DFT results

With PBE, we obtain for hexagonal In2GaAlO6 (P-6m2) (remark: without LO-TO splitting) a maximum zone-center phonon frequency (no LO-TO splitting) of 695 1/cm. Calculations on trigonal MgCdZnSe3 (P3m1) with PET-OMAD-S (machine-learned potential) (remark: without LO-TO splitting) yield a maximum zone-center phonon frequency (no LO-TO splitting) of 294 1/cm. With r2SCAN, we obtain for Ti3Al3C5 (P63/mmc) a mean density of states in a window of roughly ±0.4 eV centred on EF of 0.120 states/eV per atom. Calculations on rocksalt titanium nitride (Fm-3m) (ε_[001] = +1.5%, uniaxial) with PET-OMat-S (machine-learned potential) yield a V/N of 9.7 Å³ per atom. In the lab, unstrained TiN (Fm-3m) shows a volume of 9.49 Å³/atom (diffraction). Calculations on monoclinic Ga3AlSb4 (Cm) (ε_biax = +2.4% in the (001) plane) with PBEsol yield a strain energy of 9.181 meV per atom and a mean biaxial stress (tension positive) of 2.119 GPa. Calculations on rhombohedral In2PAs (R3m) with PBE yield a V/N of 28.0 Å³ per atom. With PBEsol, we obtain for orthorhombic Pb2TiSnO6 (Pmm2) (lattice fixed to that of Ba2TiSnO6) a computed band gap of 1.71 eV. With PBE+U, we obtain for Mn2Ti4O9F2 (C2/m) a computed band gap on the k-point mesh, which may exceed the true gap (0 if below 0.1 eV) of 2.40 eV. With PBEsol, we obtain for tetragonal magnesium oxide (P4_2/mnm) (ε_[001] = -1%, uniaxial) an average lateral strain of 0.433 %. With Tersoff (force field), we obtain for monoclinic Ge3Si7 (Cm) (ε_biax = +1% in the (100) plane) a V/N of 21.1 Å³ per atom. With PBE, we obtain for hexagonal MoWRu4Co2 (P-6m2) (ε_biax = -1% in the (0001) plane) a lattice strain Δd/d0 of the (0001) planes of 0.695 %. Calculations on tetragonal GeVCSn (P-4m2) (lattice fixed to that of GeSiCSn) with PBEsol yield a mean density of states in a window of roughly ±0.2 eV centred on EF of 0.676 states/eV per atom, a spin polarization near EF of -11.35 % and a maximum atom-resolved spin moment of 0.250 μB. Calculations on fcc nickel with LDA yield a B0 of 266 GPa. Experimentally, Ni (Fm-3m) has a bulk modulus of 186 GPa (isothermal). Calculations on tetragonal ZrCo4Ga4Al4 (I4/mmm) with PBE yield a V/N of 13.9 Å³ per atom. With PBEsol, we obtain for hexagonal SrPtSb (P-6m2) (ε_biax = +1.5% in the (0001) plane) a V/N of 26.3 Å³ per atom. Calculations on trigonal Sn3Si3C4Ge2 (P3m1) (at 20 GPa) with PBE yield a V/N of 14.3 Å³ per atom.